Q: What does r2SCAN give for Ca6ZrSe2S6 in Fm-3m?
A: The formation energy is -2.30 eV/atom.

Q: What does SevenNet-0 (machine-learned potential) give for Cd3N2 in R-3c?
A: The shear modulus (Hill average) is 27.78 GPa, the Young's modulus (Hill average) is 76.54 GPa, the elastic constant C11 is 142.7 GPa, the elastic constant C12 is 81.65 GPa, the elastic constant C13 is 86.90 GPa and the elastic constant C33 is 142.5 GPa.

Task: estimate the HSE06 result for TlInCd2F4Cl2 in I4mm.
Answer: theoretical band gap 2.42 eV

Task: estimate the HSE06 result for wurtzite InP.
Answer: theoretical band gap 1.47 eV
In the lab, InP (P63mc) shows a band gap of 1.42 eV (nanostructure, 300 K, photoluminescence).

Task: estimate the HSE06+BSE result for TlHF2 in R-3m ([0001] axis strained uniaxially by +0.5%).
Answer: binding energy of the lowest direct exciton 1.036 eV, energy of the lowest bright exciton 4.508 eV and refractive index at 589 nm with excitons 1.817

Task: estimate the N12 result for InGa2AsSb2 in Imm2 ([001] axis strained uniaxially by +3%) (remark: without LO-TO splitting).
Answer: highest zone-center phonon frequency 224 cm-1

Q: What does MS-B86bl give for Sb2Ga2PAs3 in Pmm2?
A: The formation energy is 0.14 eV/atom.

Task: estimate the mBEEF result for CuNaS in F-43m.
Answer: mean electron effective mass 0.17 m_e

Task: estimate the PBEsol+DMFT result for Ta2NiO6 in C2/m.
Answer: theoretical band gap 3.92 eV

Q: What does mBJ give for BaB2HfO6 in R-3?
A: The mean electron effective mass is 1.80 m_e.

Task: estimate the DD-PBE0 result for KTe in Pbam (-0.8% biaxial strain parallel to (001)).
Answer: theoretical band gap 1.68 eV

Q: What does r2SCAN give for Ba2CdWO6 in I4/m (remark: without LO-TO splitting)?
A: The highest zone-center phonon frequency is 831 cm-1.
Measurements on Ba2CdWO6 (Fm-3m) find a highest zone-centre phonon of 845 cm⁻¹ (powder, Raman).

Task: estimate the PBEsol+D3(BJ) result for Si3H12GaN in R3m.
Answer: theoretical band gap 4.23 eV

Task: estimate the r2SCAN result for Sn3Ca2As in Cm.
Answer: formation energy -0.55 eV/atom

Task: estimate the SevenNet-0 (machine-learned potential) result for PNbO4 in I4_1/a.
Answer: lowest optical phonon at the zone centre (negative if imaginary) 76.42 cm⁻¹

Task: estimate the r2SCAN result for HfNi2Cu in I-4m2.
Answer: density of states within about 0.2 eV of the Fermi level 0.281 states/eV per atom, mean Fermi velocity 5.706 10⁵ m/s, Drude plasma energy (mean over directions) 4.495 eV, Drude plasma energy (in the basal plane) 4.891 eV, resistivity times mean free path, ρλ (mean over directions) 15.16 10⁻¹⁶ Ω m² and resistivity times mean free path, ρλ (in the basal plane) 12.76 10⁻¹⁶ Ω m²

Q: What does HISS give for In3Rh2 in P-3m1 ([0001] axis strained uniaxially by -0.8%)?
A: The lowest optical phonon at the zone centre (negative if imaginary) is 108.8 cm⁻¹.

Task: estimate the PET-OMAD-S+D3(BJ) (machine-learned potential) result for Al2Mg2Se3Te2 in P-3m1.
Answer: bulk modulus 41 GPa

Task: estimate the HSE06 result for V5Mo2 in I4/mmm.
Answer: lowest optical phonon at the zone centre (negative if imaginary) -43.06 cm⁻¹

Task: estimate the rVV10 result for SnZrTiC in P6_3mc (constrained to the ScZrSnC lattice).
Answer: theoretical band gap 0.00 eV

Task: estimate the mBEEF result for Ta2Ba3O8 in R-3m (remark: doubtful: it includes the strain energy of another functional's geometry).
Answer: formation energy -3.29 eV/atom

Task: estimate the HSE06 result for Y2In2SeS5 in P1 (remark: doubtful: it includes the strain energy of another functional's geometry).
Answer: energy of mixing from YInSe3 and YInS3 in the R3c structure 3.321 meV/atom

Task: estimate the HSE06 result for D03 AlCu3 (-1% biaxial strain parallel to (111)).
Answer: lowest optical phonon at the zone centre (negative if imaginary) 152.6 cm⁻¹

Task: estimate the PBEsol result for In2SSe2 in Cm.
Answer: formation energy -0.50 eV/atom

Q: What does MS1 give for ZnSnSeTe in Pm?
A: The formation energy is -0.29 eV/atom.

Task: estimate the PET-OMat-S (machine-learned potential) result for GaIrTaLi in F-43m.
Answer: volume 14.6 Å³/atom

Task: estimate the r2SCAN result for NiAgLa2Sb2 in P-6m2.
Answer: theoretical band gap 0.00 eV

Task: estimate the r2SCAN result for Cd2HgTe3 in Pmn2_1 (constrained to the PbCd2Te3 lattice).
Answer: theoretical smallest direct gap 1.132 eV

Q: What does PET-OMat-S+D3(BJ) (machine-learned potential) give for Nowotny–Juza ZnLiN ([111] axis strained uniaxially by -0.5%)?
A: The energy relative to the unstrained cell is 0.155 meV/atom and the uniaxial stress, positive in tension is -1.005 GPa.

Q: What does HSE06 give for SnSiO4 in P1 (remark: doubtful: it includes the strain energy of another functional's geometry)?
A: The energy of mixing from SnO2 and SiO2 in the I-4 structure is 2.788 meV/atom.

Task: estimate the r2SCAN result for Mg2SeS in P-4m2 (3 + 3 superlattice).
Answer: mean lattice thermal conductivity at 300 K 14.75 W/(m K), lattice thermal conductivity across the c axis at 300 K 17.62 W/(m K), lattice thermal conductivity along the c axis at 300 K 9.017 W/(m K) and mean lattice thermal conductivity at 300 K with a single isotope of each element 15.70 W/(m K)

Task: estimate the r2SCAN result for Pt3Ru2 in R-3m (+1.6% biaxial strain parallel to (0001)).
Answer: strain normal to the (0001) plane -1.212 %